DFT results

DFT (PBEsol) run on W2MoS6, sheet, +1% biaxial strain in its plane finished: mean NN distance = 2.401 Å, vertical height h between the lowest and highest atoms = 3.112 Å, minimum distance from S to its nearest neighbors = 2.396 Å, maximum first-shell bond length around sulfur = 2.407 Å
WC run on rhombohedral Zn2ScAl3O8 (space group R-3m) finished: electron effective mass = 0.35 m0
DFT (PBE) run on hexagonal MoP (space group P-6m2), -1.5% biaxial strain in the (0001) plane finished: density of states within about 0.2 eV of the Fermi energy = 0.370 states/eV per atom, average band velocity magnitude at E_F = 6.485 10⁵ m/s, ΔE vs. the undeformed cell = 7.893 meV atom⁻¹, average in-plane stress (tensile positive) = -5.874 GPa
CHGNet 0.3.0 (machine-learned potential) run on stannite Cu2ZnSnS4, +1.6% biaxial strain in the (001) plane, other dimensions held finished: ΔE vs. the undeformed cell = 3.932 meV atom⁻¹, average in-plane stress (tensile positive) = 1.876 GPa
DFT (PBEsol) run on VMnZn6 (space group P4/mmm), -2.4% biaxial strain in the (001) plane (remark: doubtful) finished: mean atomic volume = 12.8 Å3/atom
r2SCAN meta-GGA run on B20 MnSi (space group P213) finished: density of states within about 0.2 eV of the Fermi energy = 0.390 states/eV per atom, degree of spin polarisation around E_F = -6.79 %, maximum spin magnetic moment on a single atom = 2.161 μ_B [expt.: ordered moment 0.4 μB (cubic B20, for Mn, helimagnetic ordered state)]
SCAN run on ZrNbSi4 (space group Amm2) finished: density of states within about 0.2 eV of the Fermi energy = 0.407 states/eV per atom
PET-OMAD-S (machine-learned potential) run on In5P3As2 (space group Cm), -1.2% uniaxial strain along [010] finished: ΔE vs. the undeformed cell = 0.917 meV atom⁻¹, uniaxial normal stress (compression negative) = -0.946 GPa
DFT (PBE) run on W, -1.5% biaxial strain in the (001) plane finished: mass density = 19.30 g/cm³, mean NN distance = 2.739 Å, minimum distance from W to its nearest neighbors = 2.739 Å, maximum first-shell bond length around tungsten = 2.739 Å, out-of-plane strain normal to (001) = 1.242 % [expt.: unstrained W (A2, Im-3m): density 19.35 g/cm³]
HSE06@PBE run on quartz (SiO2) (space group P3221), -1% biaxial strain in the (0001) plane finished: computed minimum direct band gap = 8.139 eV [expt.: unstrained SiO2 (P42/mnm): optical gap 8.75 eV (single crystal, 290 K, optical absorption threshold)]
DFT (PBE) run on monoclinic Ge3Si3N8 (space group C2), -1.2% biaxial strain in the (010) plane finished: lattice parameter a = 9.317 Å, unit-cell edge length b = 6.771 Å, unit-cell parameter c = 6.541 Å, mass density = 4.668 g/cm³, mean NN distance = 1.766 Å, minimum distance from Ge to its nearest neighbors = 1.842 Å
PBE+rVV10L run on NbWSe4, two-dimensional structure finished: workfunction = 5.37 eV
PET-OMat-S (machine-learned potential) run on tetragonal Ti2W2VN5 (space group I4mm) finished: ΔH_f = -0.90 eV atom⁻¹
PBE+D3(BJ) run on trigonal ZrSSe (space group P-3m1) finished: G_Hill = 24.88 GPa, Young's modulus (Voigt–Reuss–Hill average) = 62.25 GPa, stiffness matrix element C11 = 126.1 GPa, stiffness matrix element C12 = 51.56 GPa, stiffness matrix element C13 = 7.54 GPa, stiffness matrix element C33 = 49.15 GPa
DFT (PBE) run on tetragonal HfTiN2 (space group P4/mmm) finished: mean atomic volume = 10.7 Å3/atom
DFT (PBE) run on monoclinic Pd3Ni5Si8 (space group Pm), -3% biaxial strain in the (010) plane finished: lattice parameter a = 7.676 Å, unit-cell edge length b = 3.547 Å, unit-cell parameter c = 7.705 Å, mass density = 6.656 g/cm³, mean NN distance = 2.317 Å, minimum distance from Si to its nearest neighbors = 2.258 Å
r2SCAN meta-GGA run on NaLaZr2O6 (space group Fm-3m) finished: computed minimum direct band gap = 3.099 eV
r2SCAN meta-GGA run on rutile GeO2, at 3 GPa finished: electron effective mass = 0.26 m0
GLLB-SC run on monoclinic HfZrI4Cl4 (space group P2) finished: computed minimum direct band gap = 3.267 eV
DFT (PBEsol) run on orthorhombic YHfCo11 (space group Imm2) finished: lattice parameter a = 4.637 Å, unit-cell edge length b = 8.315 Å, unit-cell parameter c = 8.259 Å, mass density = 9.549 g/cm³, mean NN distance = 2.376 Å, minimum distance from Y to its nearest neighbors = 2.745 Å
PBE0@PBE run on monoclinic Mg2SnSiN4 (space group C2), +1.2% biaxial strain in the (001) plane finished: computed electronic band gap = 3.96 eV
WC run on B2 TiAl (space group Pm-3m) finished: computed electronic band gap = 0.00 eV [expt.: TiAl (phase not stated): band gap 0 eV (metallic, no gap)]
PET-OMat-S (machine-learned potential) run on Mg2SnTiO6 (space group P4/mmm), at 3 GPa finished: mean atomic volume = 12.0 Å3/atom
r2SCAN meta-GGA run on H2MnO2, two-dimensional structure, +1% biaxial strain in its plane finished: frequency of the lowest Γ-point optical mode (negative values denote imaginary frequencies) = 221.4 cm-1
DFT (PBEsol) run on tetragonal Sr2TiRuO6 (space group I4/m), +3% uniaxial strain along [001] finished: density of states within about 0.2 eV of the Fermi energy = 0.276 states/eV per atom, degree of spin polarisation around E_F = -60.59 %, maximum spin magnetic moment on a single atom = 1.339 μ_B, ΔE vs. the undeformed cell = 7.513 meV atom⁻¹, uniaxial normal stress (compression negative) = 6.928 GPa
PBE0@PBE run on hexagonal Y2InGaO6 (space group P-6m2), +3.6% shear strain between [11-20] and [0001] finished: computed minimum direct band gap = 4.634 eV
DFT (PBEsol) run on rhombohedral AgNO3 (space group R3c), +1% uniaxial strain along [0001] finished: mean strain normal to the load axis = -0.320 %
rev-vdW-DF2 run on HfZr2TiO8 (space group C222), -3% uniaxial strain along [100], other dimensions held (remark: doubtful) finished: hole effective mass (harmonic mean over directions) = 2.892 m0
revPBE run on RbGaF4 (space group I-4m2) finished: ΔH_f = -2.56 eV atom⁻¹
DFT (PBEsol) run on tetragonal Sn2AlTaO6 (space group P4/mmm) (remark: doubtful: it includes the strain energy of another functional's geometry) finished: ΔH_f = -2.30 eV atom⁻¹
SevenNet-l3i5 (machine-learned potential) run on rhombohedral CdPbO3 (space group R32) finished: stiffness matrix element C44 = 35.96 GPa, VRH Poisson's ratio = 0.354, aggregate compressional wave velocity V_P = 4.401 km/s, transverse acoustic velocity v_T in polycrystalline form = 2.091 km/s, Θ_D (elastic) = 286.4 K
DFT (PBE) run on orthorhombic IrNi5Cu2Al8 (space group Cmmm) finished: density of states within about 0.4 eV of the Fermi energy = 0.360 states/eV per atom